Calculated properties

At the GW (G0W0@r²SCAN) level, 2H-tungsten(IV) selenide (start: r²SCAN) shows a theoretical Eg of 1.5 eV. Experiment gives WSe2 (P63/mmc) a band gap of 1.2 eV (n-type).
According to r²SCAN+rVV10, tetragonal Ca₄ZnO₅ (I4, No. 79) has a theoretical Eg of 3.9 eV.
At the DD-r²SCANH with spin-orbit coupling level, monoclinic AgInW₂O₈ (silver indium tungsten oxide) (P2/c, No. 13) shows a theoretical Eg of 4.0 eV. As measured, AgInW2O8 (P2/c) has a band gap of 3.12 eV (nanostructure, UV-vis diffuse reflectance).
According to HSE, monoclinic SrPt₄As₆ (C2/c, No. 15) has a theoretical Eg of 0.4 eV.
According to HSE, MgPtO3 (R-3) has a theoretical Eg of 3.8 eV.
At the evGW0 level, BaS3 (P-421m) shows a theoretical Eg of 3.2 eV. As measured, BaS3 (P-421m) has a band gap of 2.51 eV (nanostructure, diffuse reflectance).
At the r²SCAN+rVV10 level, trigonal Mg₂Al₂Se₃S₂ (P-3m1, No. 164) shows a theoretical Eg of 2.0 eV.
At the r²SCAN level, monoclinic CoAsP (P2₁/c, No. 14) shows a theoretical Eg of 0.6 eV.
At the G0W0 with spin-orbit coupling level, monoclinic NaSbI₄ (P2/c, No. 13) shows a theoretical Eg of 3.0 eV.
According to r²SCANh, trigonal Mg₂In₂Te₅ (P-3m1, No. 164) has a theoretical Eg of 1.3 eV.
According to HSE, B1 cadmium(II) oxide has a theoretical Eg of 0.9 eV. Experiment gives it an optical gap of 2.5 eV.
According to r²SCAN, rhombohedral Sr₄CdO₅ (R-3m, No. 166) has a theoretical Eg of 2.9 eV.
At the HSE level, lanarkite-type lead oxymolybdate shows a theoretical Eg of 3.8 eV. As measured, Pb2MoO5 (C2/m) has a band gap of 4.25 eV (single crystal, optical absorption edge).
According to r²SCAN+rVV10, YInSe2 (R-3m) has a theoretical Eg of 0.9 eV.
At the r²SCAN+D4 level, trigonal NbTeSe (P3m1, No. 156) (nonmagnetic calculation) shows a theoretical Eg of 0.0 eV.
According to r²SCAN, B2 YCd (Pm-3m) has a theoretical Eg of 0.0 eV.
At the GW (G0W0@r²SCAN) level, rhombohedral Ba₄Nb₂WO₁₂ (R3m, No. 160) (start: r²SCAN) shows a theoretical Eg of 4.5 eV.
According to r²SCAN, HfCoPt2 (P4/mmm) has a theoretical Eg of 0.0 eV.
According to r²SCAN, AgNbO3 (C2/m) has a theoretical Eg of 2.1 eV. When AgNbO3 (phase not stated) is measured, the band gap is 2.86 eV.
According to DD-RSH-CAM with spin-orbit coupling, monoclinic Mg₅CdS₆ (C2/m, No. 12) has a theoretical Eg of 3.7 eV.
At the HSE level, monoclinic Ba₈GeW₁₆O₅₁(TeO₃)₇ (Cm, No. 8) shows a theoretical Eg of 4.0 eV.
At the r²SCAN+U level, orthorhombic Sr₂Pb₂CuFeO₆ (Pmc2₁, No. 26) shows a theoretical Eg of 1.4 eV.
At the HSE06+D3 level, AgAl3As2Se2 (P-4m2) shows a theoretical Eg of 2.2 eV.
At the HSE level, orthorhombic bismuth metasilicate (Cmc2₁, No. 36) shows a theoretical Eg of 4.0 eV.